Within HSE06 hybrid DFT, tetragonal TaPd (space group P4/nmm) (uniaxially strained by +0.8% along [100]) (remark: without LO-TO splitting) is found to have a highest optical phonon frequency at Γ of 203 1/cm.
LaCrO3 (space group R-3c) was studied in WC (remark: not the ground state), where its formation energy from the elements equals -2.93 eV/atom. When LaCrO3 (Pnma) is measured, the formation enthalpy is -1536 kJ/mol (298.15 K, from solid-state cell emf measured at 875-1175 K).
Within HSE06 hybrid DFT, orthorhombic AlFeO₃ (space group Amm2) (remark: not the ground state; doubtful) is found to have a formation energy from the elements of -2.31 eV/atom.
tetragonal LaSb₂O₄I (space group P4/mmm) was studied in WC, where its computed lowest direct bandgap equals 1.109 eV.
CsNa2Bi (space group Pmmn) was studied in PET-MAD-S 1.6 (machine-learned potential), where its formation energy from the elements equals -0.51 eV/atom.
Within HSE12s, MgSc2Ta (space group Cmmm) (remark: doubtful: it relaxed to a cell whose proportions differ from the given one's by over 8%) is found to have a computed band gap of 0.00 eV.
tetragonal Rh₃Si (space group P4/mmm) was studied in DFT (PBEsol), where its elastic modulus C12 equals 150.3 GPa, its elastic modulus C13 equals 203.5 GPa, its elastic modulus C33 equals 367.9 GPa, its elastic modulus C44 equals 128.0 GPa, its max. atomic spin moment ms equals 0.506 μB and its intraband plasma frequency ωp (isotropic average) equals 5.404 eV.
D1a TiCu₄ was studied in PBEsol+DMFT, where its largest paramagnetic-state d-shell local moment at long times equals 0.230 μB, its highest instantaneous on-site magnetic moment of the d electrons equals 1.687 μB and its quasiparticle mass renormalisation equals 1.189.
Rb2CaCl2Br2 (space group I4/mmm) was studied in r2SCAN meta-GGA, where its volume equals 35.3 Å³ per atom.
monoclinic Cs₆H₄IBr (space group C2/m) was studied in DFT (PBEsol) (remark: without LO-TO splitting), where its highest optical phonon frequency at Γ equals 629 1/cm.
Within PET-OMAD-S (machine-learned potential), monoclinic ordered Sn₀.₂Si₀.₂Ge₀.₆ (space group C2/m) is found to have a volume of 24.2 Å³ per atom.
rhombohedral ordered Mg₀.₅Zn₀.₅S₀.₅Se₀.₅ (space group R3m) (under an applied pressure of 1 GPa) was studied in r2SCAN meta-GGA, where its volume equals 22.4 Å³ per atom.
Within r2SCAN meta-GGA, orthorhombic LaZnAl (space group Imm2) is found to have a formation energy from the elements of -0.48 eV/atom.
tetragonal LaZn₃Ga (space group I4mm) was studied in HSE06 hybrid DFT, where its volume equals 19.9 Å³ per atom.
Within r2SCAN meta-GGA, rhombohedral Lu₂BiSbO₆ (space group R3) ((0001) biaxial strain, ε = +1%) (remark: doubtful) is found to have a lowest optical-branch frequency at the BZ center (negative for an imaginary mode) of 37.41 1/cm, a relative permittivity εr (electronic contribution, averaged over directions) of 3.983, a long-wavelength index of refraction (isotropic average) of 1.996 and a birefringence (ne − no) of -0.060.
Within DFT (PBEsol), tetragonal ZrAsP (space group P4/nmm) is found to have a bulk elastic modulus of 129 GPa.